Simulation summary

CuGaS2 (P3m1), -4.5% biaxial strain in the (0001) plane by SCAN (remark: doubtful) -> density of states within about 0.2 eV of the Fermi level 0.054 states/eV per atom
BaPbZr2O6 (Amm2, No. 38), -2.4% biaxial strain in the (001) plane by PBEsol -> calculated smallest direct gap 3.403 eV
Mn5Pt2Pd3 (P2/m), +3.6% biaxial strain in the (010) plane by PBEsol -> net moment 2.21 μB/atom
CdZn2O3 (P3m1, No. 156), +2% biaxial strain in the (0001) plane, other dimensions held by PBE (remark: doubtful) -> energy relative to the unstrained cell 7.466 meV/atom
Ag2HfMoF12 (Cmmm, No. 65), +2% uniaxial strain along [010], other dimensions held by rev-vdW-DF2 (remark: doubtful: the gap is so narrow that the bands may be crossed or inverted) -> calculated smallest direct gap 0.063 eV
Sn4ZnSe5 (I4/mmm), at 1 GPa by r2SCAN -> change in volume -3.110 %
tetragonal zirconia, +2% uniaxial strain along [100] by rigid-ion Morse (force field) (remark: doubtful: this method may have relaxed the cell to another structure than the given one) -> energy relative to the unstrained cell 4.521 meV/atom, uniaxial stress, positive in tension 6.472 GPa
cryolite-type sodium hexafluoroscandate, +1% biaxial strain in the (001) plane by PBEsol -> volume 13.3 Å³/atom; vs experiment: unstrained Na3ScF6 (P21/c): volume 13.20 Å³/atom (diffraction)
TiAl5 (C2/m, No. 12) by PBE -> mean distance from the Ti site to its 12 nearest neighbours 2.843 Å
AlBNP (P3m1), -2% biaxial strain in the (0001) plane by GW (G0W0 from PBEsol) -> calculated band gap 1.70 eV
Cd5HgSe6 (P-3m1, No. 164), at 0.5 GPa by LDA -> volume 21.9 Å³/atom
Ta2NbC3 (P-6, No. 174) by PBEsol -> density 11.40 g/cm³, mean distance to the nearest neighbour 2.156 Å, lattice constant a 5.242 Å, lattice constant c 3.003 Å, mean distance from the C site to its 5 nearest neighbours 2.176 Å